First-principles data

With PET-OMat-S+D3(BJ) (machine-learned potential), we obtain for HfSSe [P-3m1] (at 8 GPa) a volume per atom of 19.9 Å3/atom.
Calculations on TaVO₅ [P2₁/m, no. 11] (under an applied pressure of 6 GPa) with PET-OMat-S (machine-learned potential) yield a volume per atom of 12.8 Å3/atom. When TaVO5 (Pnma) at ambient pressure is measured, the volume is 16.19 Å³/atom (diffraction).